First-principles data

Sr<sub>6</sub>AgIn (C2/m, monoclinic), neutral missing Sr atom (VSr) (13-fold site), 32-atom supercell, elemental reference states
functional: MS0
remark: doubtful: it includes the strain energy of another functional's geometry
energy of formation: 1.56 eV

(010)-oriented La<sub>2</sub>Mn<sub>2</sub>CGe<sub>2</sub> surface (C2/m, monoclinic), 8.2 Å thick
functional: HSE06
average DOS within approximately ±0.2 eV of the Fermi level: 0.419 states/eV per atom
spin polarization around the Fermi energy: 15.45 %
maximum local spin moment: 3.332 μB

Ag5ZnIn (P4/mmm), neutral In interstitial, 28-atom cell, from the pure elements
functional: r2SCAN+SOC
remark: doubtful: it includes the strain energy of another functional's geometry
energy of formation: -0.67 eV

Hf<sub>3</sub>MnIr<sub>2</sub> (P4/mmm, tetragonal), neutral B at an interstitial site (B<sub>i</sub>), periodic cell with 24 atoms
functional: r²SCAN
largest atomic shift in the host crystal: 0.213 angstrom

Ca<sub>2</sub>Mg<sub>5</sub>Y (I4/mmm, tetragonal), neutral missing Ca atom (VCa), 32-atom supercell, elemental reference states
functional: GGA-PBEsol
energy of formation: 1.44 eV

LaBi2AlO6 (R3), neutral O vacancy (3-fold site), 30-atom cell
functional: HSE06
calculated largest energy gap near the Fermi level: 1.387 eV
calculated ε(lowest unoccupied) − ε(highest occupied): 1.192 eV

Pt<sub>7</sub>Ni (Fm-3m, cubic), Ag substituting for Ni (AgNi), on 1 of 4 sublattice sites
functional: r²SCAN
average DOS within approximately ±0.4 eV of the Fermi level: 1.203 states/eV per atom
spin polarization around the Fermi energy: -21.86 %
net magnetic moment of the simulation cell (spin only): 8.115 μB
maximum local spin moment: 1.148 μB

(001)-oriented ScTiSi surface (P4/nmm, tetragonal), 21.5 Å thick
functional: vdW-DF-cx
average DOS within approximately ±0.2 eV of the Fermi level: 0.826 states/eV per atom

(10-10)-oriented NiAgBi<sub>2</sub> surface (P-3m1, trigonal), 11.1 Å thick
functional: HSE06
average DOS within approximately ±0.2 eV of the Fermi level: 0.337 states/eV per atom

TaNb<sub>3</sub>Mo (P-1, triclinic)
functional: GGA-PBEsol
average DOS within approximately ±0.4 eV of the Fermi level: 1.095 states/eV per atom

titanium(IV) oxide-II (Pbcn, orthorhombic)
functional: LDA
calculated largest energy gap near the Fermi level: 2.601 eV
calculated ε(lowest unoccupied) − ε(highest occupied): 2.601 eV
measured: TiO2 (Pbcn): band gap = 3.18 eV (powder, nanostructure, valence-loss EELS and UV-VIS diffuse reflectance)

ordered Sn<sub>0.25</sub>Si<sub>0.25</sub>Ge<sub>0.5</sub> (P1, triclinic), neutral Sn-on-Si antisite (SnSi) (site 4 of 4), periodic cell with 32 atoms
functional: mBEEF
calculated largest energy gap near the Fermi level: 0.435 eV
calculated ε(lowest unoccupied) − ε(highest occupied): 0.435 eV

Y<sub>2</sub>IrNi<sub>3</sub> (R-3m, rhombohedral), Co substituting for Ir (CoIr), on 1 of 4 sublattice sites
functional: r²SCAN
average DOS within approximately ±0.4 eV of the Fermi level: 0.788 states/eV per atom
spin polarization around the Fermi energy: -16.89 %
net magnetic moment of the simulation cell (spin only): 2.465 μB
maximum local spin moment: 1.413 μB

KLiZnTe<sub>2</sub> (I-4m2, tetragonal)
functional: HSE06
mean atomic volume: 29.0 A^3/atom

(100)-oriented MgZn<sub>2</sub>S<sub>2</sub>Se surface (Imm2, orthorhombic), 5.8 Å thick
functional: HSE06
average distance from each atom to its closest neighbor: 2.346 angstrom
slab thickness between the outermost nuclei: 4.371 angstrom
minimum atomic pair distance r<sub>min</sub>: 2.287 angstrom

(10-10)-oriented ScGaO<sub>3</sub> surface (P6<sub>3</sub>/mmc, hexagonal), 11.4 Å thick
functional: HSE06
calculated lowest direct band-gap energy E<sub>dir</sub>: 3.153 eV

Sc<sub>4</sub>TiIn<sub>5</sub> (P4/mmm, tetragonal)
functional: PBEsol+DMFT
long-time d-shell moment in the paramagnet (maximum over sites): 0.486 μB
largest instantaneous d-electron local moment: 1.713 μB
quasiparticle mass enhancement factor m*/m<sub>b</sub>: 1.087

B20 RuGe (P213), Sn substituting for Ru, 1 in 16
functional: HSE06
calculated ε(lowest unoccupied) − ε(highest occupied): 0.000 eV
net magnetic moment of the simulation cell (spin only): 2 μB
maximum local spin moment: 0.413 μB

RuCo<sub>2</sub>Ni<sub>3</sub>Cu<sub>2</sub> (C2/m, monoclinic)
functional: GGA-PBEsol
average DOS within approximately ±0.4 eV of the Fermi level: 1.392 states/eV per atom
spin polarization around the Fermi energy: -35.10 %
maximum local spin moment: 1.397 μB
enthalpy of mixing ΔH<sub>mix</sub> from the Immm end members RuNi<sub>5</sub>Cu<sub>2</sub> and RuCo<sub>5</sub>Cu<sub>2</sub>: 17.53 meV atom⁻¹

(110)-oriented BaSn<sub>2</sub>O<sub>3</sub> surface (C2/c, monoclinic), 5.0 Å thick
functional: GGA-PBEsol
CBM depth below vacuum: 2.83 eV

In<sub>3</sub>GaP<sub>2</sub>Sb<sub>2</sub> (R3m, rhombohedral), Zn substituting for Ga (ZnGa), on 1 of 4 sublattice sites
functional: r²SCAN
length of lattice vector a: 4.301 angstrom
c-axis lattice parameter: 42.78 angstrom
average of the 4 shortest interatomic distances from the doping site: 2.546 angstrom
change in cell volume per atom: -0.622 %

CrRh<sub>3</sub> (P6<sub>3</sub>/mmc, hexagonal)
functional: PET-OMat-S (machine-learned potential)
E<sub>form</sub>: -0.13 eV atom⁻¹

(10-10)-oriented CoNi<sub>2</sub>Zn surface (R-3m, rhombohedral), 5.1 Å thick
functional: HSE06
remark: doubtful: it includes the strain energy of another functional's geometry
γ<sub>surf</sub>: 1.37 J/m²

(11-20)-oriented WMo<sub>2</sub>Ru<sub>3</sub> surface (P-6m2, hexagonal), 6.9 Å thick
functional: r²SCAN
average distance from each atom to its closest neighbor: 2.590 angstrom
slab thickness between the outermost nuclei: 5.299 angstrom
minimum atomic pair distance r<sub>min</sub>: 2.542 angstrom